Simulation summary

Crystal	Symmetry	System	Theory	Result	lab value
NiV2O6	C2/m	-	r2SCAN+U	volume 11.0 Å³ per atom	NiV2O6 (P-1): volume = 10.88 Å³/atom (diffraction)
PbTi2O6	C2/m, monoclinic	(10-1)-oriented surface	the study of adsorption in HSE06 (starting from r2SCAN's structures)	adsorption energy of OH by HSE06 1.17 eV	-
Ni5B3	I4/mcm, tetragonal	-	r2SCAN	volume 8.4 Å³ per atom	-
ordered Sb2Se1.5S1.5	Pmc21, orthorhombic	-	QSGW	calculated band gap 1.70 eV	Sb2Se1.5S1.5 (alloy, Pnma): band gap = 1.33 eV (nanostructure, optical absorption)